Computed values

AlB7N8 [#35], ε_[100] = -1%, uniaxial by GFN1-xTB (tight binding) → calculated band gap 2.2 eV
NiAs-type SnCu [P63/mmc] by PET-OMat-S (machine-learned potential) → volume 19 Å³/atom; vs measured: volume 19.33 Å³/atom (diffraction)
CsSbP2 [#227] by PBEsol (remark: without LO-TO splitting) → highest zone-center phonon frequency 344 cm-1
BAl3As4 [#38] by MACE-MPA-0 (machine-learned potential) → volume 21 Å³/atom